Within PET-MAD-S 1.6 (machine-learned potential), AgBrINa (R3m) is found to have a G_VRH of 9.38 GPa, a Hill-averaged Young's modulus of 25.21 GPa, a C11 of 40.41 GPa, a C12 of 21.99 GPa, a C13 of 20.12 GPa and a C33 of 38.20 GPa.
NiBr2 (P-3m1) (at 3 GPa) was studied in rVV10, where its G_VRH equals 22.25 GPa, its Hill-averaged Young's modulus equals 58.22 GPa, its largest on-site spin moment equals 1.395 Bohr magnetons and its ν (Hill average) equals 0.308. Experiment gives NiBr2 (CdCl2 type, R-3m) at ambient pressure an ordered moment of 2 μB (for Ni).
Al3InO6 (Cm) was studied in SevenNet-0 (machine-learned potential), where its G_VRH equals 67.33 GPa, its Hill-averaged Young's modulus equals 176.3 GPa, its ν (Hill average) equals 0.310, its polycrystalline longitudinal elastic wave velocity vl equals 7.402 km s⁻¹, its vt (polycrystal) equals 3.887 km s⁻¹ and its Debye characteristic temperature from elastic data equals 584.2 K.
Within PET-MAD-S 1.6+D3(BJ) (machine-learned potential), CaF4Pb (R-3m) is found to have a G_VRH of 29.99 GPa, a Hill-averaged Young's modulus of 79.90 GPa, a C11 of 114.3 GPa, a C12 of 60.67 GPa, a C13 of 60.25 GPa and a C33 of 123.0 GPa.
AlB5P6 (Cm) was studied in GFN1-xTB (tight binding), where its G_VRH equals 93.95 GPa, its Hill-averaged Young's modulus equals 228.7 GPa, its ν (Hill average) equals 0.217, its Vickers hardness predicted by an empirical model equals 14.19 GPa, its polycrystalline longitudinal elastic wave velocity vl equals 9.733 km s⁻¹ and its vt (polycrystal) equals 5.850 km s⁻¹.
Mg3ZnO4 (Pm-3m) was studied in DFT-PBEsol, where its G_VRH equals 111.5 GPa, its Hill-averaged Young's modulus equals 273.8 GPa, its C11 equals 288.1 GPa, its C12 equals 107.4 GPa and its C44 equals 128.3 GPa.
NbO8Sc2Ta (C2) was studied in MACE-MPA-0 (machine-learned potential), where its G_VRH equals 44.21 GPa, its Hill-averaged Young's modulus equals 120.4 GPa, its ν (Hill average) equals 0.362, its polycrystalline longitudinal elastic wave velocity vl equals 5.851 km s⁻¹, its vt (polycrystal) equals 2.723 km s⁻¹ and its Debye characteristic temperature from elastic data equals 405.5 K.
CGaGeV (P3m1) was studied in PET-OMat-S (machine-learned potential), where its G_VRH equals 24.38 GPa, its Hill-averaged Young's modulus equals 67.55 GPa, its C11 equals 115.7 GPa, its C12 equals 80.47 GPa, its C13 equals 81.11 GPa and its C33 equals 186.2 GPa.
Within PET-OMat-S (machine-learned potential), AgAl2Ni (R3m) is found to have a G_VRH of 39.26 GPa, a Hill-averaged Young's modulus of 104.6 GPa, a C11 of 146.9 GPa, a C12 of 85.75 GPa, a C13 of 69.28 GPa and a C33 of 196.3 GPa.
Within PBEsol+D3(BJ), zinc-blende HgSe (in the CdSe lattice) is found to have a G_VRH of 12.32 GPa, a Hill-averaged Young's modulus of 35.08 GPa, a C44 of 19.97 GPa, a vt (polycrystal) of 1.198 km s⁻¹ and a Debye characteristic temperature from elastic data of 134.9 K. Experimentally, unstrained HgSe (F-43m) has a shear modulus of 14.8 GPa (isotropic average of measured elastic constants), a C44 of 22 GPa (at 300 K, by pulse-echo sound-velocity measurements) and a Debye temperature of 151 K (from elastic constants, 10 MHz pulse-echo elastic constants).
Within MACE-MPA-0 (machine-learned potential), HfNTi (Cmmm) is found to have a G_VRH of 110.0 GPa and a Hill-averaged Young's modulus of 280.9 GPa.
Within PET-OMat-S (machine-learned potential), Ir3Ru2Si10 (I4/mmm) is found to have a G_VRH of 40.56 GPa, a Hill-averaged Young's modulus of 113.2 GPa, a C11 of 256.9 GPa, a C12 of 126.8 GPa, a C13 of 153.2 GPa and a C33 of 235.9 GPa.
Co4NbW (F-43m) was studied in PET-OMat-S (machine-learned potential), where its G_VRH equals 116.5 GPa, its Hill-averaged Young's modulus equals 298.5 GPa, its C11 equals 362.0 GPa, its C12 equals 159.2 GPa, its C44 equals 127.9 GPa and its ν (Hill average) equals 0.281.
Within DFT-PBE, In2Ga3AlSb6 (P3m1) (remark: doubtful) is found to have a G_VRH of 20.34 GPa, a Hill-averaged Young's modulus of 52.55 GPa, a C11 of 68.74 GPa, a C12 of 35.33 GPa, a C13 of 21.12 GPa and a C33 of 85.80 GPa.
Within MACE-MPA-0 (machine-learned potential), Li2Y (Fd-3m) (in the Li2Ca lattice) is found to have a G_VRH of 5.76 GPa, a Hill-averaged Young's modulus of 14.84 GPa, a C11 of 16.00 GPa, a C12 of 9.57 GPa, a C44 of 8.51 GPa and a ν (Hill average) of 0.289.
Within MACE-MPA-0 (machine-learned potential), Mo3Fe3In2 (R-3m) is found to have a G_VRH of 24.18 GPa, a Hill-averaged Young's modulus of 68.85 GPa, a C11 of 211.4 GPa, a C12 of 128.6 GPa, a C13 of 116.7 GPa and a C33 of 211.4 GPa.
Within PET-OMat-S (machine-learned potential), TiMoSe2 (P-3m1) is found to have a G_VRH of 68.18 GPa, a Hill-averaged Young's modulus of 174.4 GPa, a C11 of 179.4 GPa, a C12 of 72.19 GPa, a C13 of 127.0 GPa and a C33 of 220.7 GPa.
Within DFT-PBE, β-N2SZr2 is found to have a G_VRH of 72.63 GPa, a Hill-averaged Young's modulus of 189.4 GPa, a C11 of 264.8 GPa, a C12 of 141.4 GPa and a C13 of 96.38 GPa.
Within EAM (force field), fcc Au is found to have a G_VRH of 27.53 GPa, a Hill-averaged Young's modulus of 78.28 GPa, a C11 of 186.5 GPa, a C12 of 157.5 GPa, a C44 of 42.20 GPa and a ν (Hill average) of 0.422. Experimentally, it has a shear modulus of 27 GPa (fcc), a Young's modulus of 78 GPa (fcc), a C11 of 190 GPa, a C12 of 169.7 GPa (single crystal, 0 K), a C44 of 42 GPa (cubic, single crystal, 296.5 K) and a Poisson's ratio of 0.42 (fcc).
Within MACE-MPA-0 (machine-learned potential), MgO3Ta (Pm-3m) is found to have a G_VRH of 49.92 GPa, a Hill-averaged Young's modulus of 138.6 GPa, a C11 of 408.3 GPa, a C12 of 105.6 GPa, a C44 of 18.34 GPa and a ν (Hill average) of 0.388.
Within PET-MAD-S 1.6+D3(BJ) (machine-learned potential), InP (R-3m) is found to have a G_VRH of 28.90 GPa, a Hill-averaged Young's modulus of 75.13 GPa, a C11 of 102.6 GPa, a C12 of 44.98 GPa, a C13 of 31.99 GPa and a C33 of 142.9 GPa. When InP (F-43m) is measured, the Young's modulus is 86 GPa. When InP (zincblende, F-43m) is measured, the shear modulus is 36.5 GPa (isotropic polycrystal average).
GeSi (P6_3/mmc) was studied in PET-OMAD-S (machine-learned potential), where its G_VRH equals 27.41 GPa, its Hill-averaged Young's modulus equals 73.94 GPa and its energy per atom referenced to the Cm structure equals 258.9 meV per atom.
Within DFT-r2SCAN, cubic BaO3Zr (Pm-3m) (pressure: 5 GPa) is found to have a G_VRH of 107.9 GPa, a Hill-averaged Young's modulus of 271.0 GPa, a C11 of 361.0 GPa, a C12 of 97.01 GPa and a C44 of 94.25 GPa. Measurements on BaO3Zr (Pm-3m) at ambient pressure find a Young's modulus of 243 GPa. Measurements on BaO3Zr (cubic perovskite, Pm-3m) at ambient pressure find a shear modulus of 103 GPa.
Within DFT-PBE, Na2Te (P63/mmc) (at 0.5 GPa) is found to have a G_VRH of 7.50 GPa, a Hill-averaged Young's modulus of 20.31 GPa, a C11 of 39.81 GPa, a C12 of 32.22 GPa and a C13 of 12.29 GPa.